Simulation summary

MACE-MPA-0 (machine-learned potential) run on SbGaO2Se (P4mm, #99) finished: formation energy = -1.24 eV per atom
TASK run on aluminium orthovanadate (Cmcm, #63) finished: hole mass (harmonic mean over directions) = 2.091 m_e
DFT (PBEsol) run on BaGd2Se3 (P-3m1, #164) (remark: not the ground state) finished: lowest optical phonon at the zone centre (negative if imaginary) = 77.34 cm⁻¹
DFT (r2SCAN) run on K2HgSnS2Te2 (Fmm2) finished: formation energy = -0.65 eV per atom
PET-OMat-S (machine-learned potential) run on Sc3Ti5N8 (R-3m, #166) finished: volume = 10.2 Å³ per atom
PET-MAD-S 1.6 (machine-learned potential) run on Lu4SiGeS2 (Cmmm, #65) finished: shear modulus (Hill average) = 58.02 GPa, Young's modulus (Hill average) = 142.3 GPa, Poisson's ratio (Hill average) = 0.226, longitudinal speed of sound in a polycrystal = 4.411 km/s, transverse speed of sound in a polycrystal = 2.624 km/s, elastic Debye temperature = 312.0 K
MACE-MPA-0 (machine-learned potential) run on Ba2MnSO6 (P4/mmm) (remark: not the ground state) finished: shear modulus (Hill average) = 73.89 GPa, Young's modulus (Hill average) = 180.3 GPa, elastic constant C11 = 195.8 GPa, elastic constant C12 = 76.27 GPa, elastic constant C13 = 66.26 GPa, elastic constant C33 = 163.4 GPa
SevenNet-l3i5 (machine-learned potential) run on Fe4IrCd5 (P4/mmm, #123) finished: lowest optical phonon at the zone centre (negative if imaginary) = 52.62 cm⁻¹
PET-OMat-S (machine-learned potential) run on Co2BiO6 (P-31m, #162) finished: shear modulus (Hill average) = 72.30 GPa, Young's modulus (Hill average) = 181.4 GPa, elastic constant C11 = 257.1 GPa, elastic constant C12 = 101.2 GPa, elastic constant C13 = 75.31 GPa, elastic constant C33 = 146.0 GPa
GLLB-SC run on Li2ZnBr2I2 (P1), +1% uniaxial strain along [010] finished: electron effective mass = 0.50 electron masses
PBE0-1/3 run on Zn3Se2Te (I-4m2, #119) finished: calculated band gap = 3.20 eV
TM run on L12 FePd3 finished: formation energy = -0.09 eV per atom; vs experiment: formation enthalpy = -63.99 kJ/mol, or -0.1658 eV/atom (high-temperature direct synthesis calorimetry)
DFT (r2SCAN) run on β′-MoO3 (P21/c), at 3 GPa finished: volume = 12.4 Å³ per atom; vs experiment: MoO3 (P21/c) at ambient pressure: volume = 13.34 Å³/atom (diffraction)
GAM run on TaNb3Co2Si4 (Cm, #8) (remark: doubtful: it includes the strain energy of another functional's geometry) finished: formation energy = -1.08 eV per atom
r²SCAN+rVV10 run on Ga3B3N4As2 (Amm2, #38) finished: formation energy = -0.05 eV per atom
PET-OMat-S (machine-learned potential) run on NaTlZn2P2 (P-3m1, #164) finished: elastic constant C44 = 14.04 GPa, Poisson's ratio (Hill average) = 0.241, longitudinal speed of sound in a polycrystal = 3.750 km/s, transverse speed of sound in a polycrystal = 2.192 km/s, elastic Debye temperature = 255.4 K